Q: What does PBEsol give for Li<sub>2</sub>NbBiO<sub>6</sub> in R-3?
A: The a-axis length is 5.209 Å, the cell length c is 14.33 Å, the ρ is 6.092 g/cm3 and the average nearest-neighbour interatomic distance is 1.967 Å.

Task: estimate the PBE+D3(BJ) result for Na2SeO4 in Fddd (+0.8% uniaxial strain along [001]).
Answer: volume per atom 14 Å³/atom
When unstrained Na2SeO4 (Fddd) is measured, the volume is 13.94 Å³/atom (diffraction).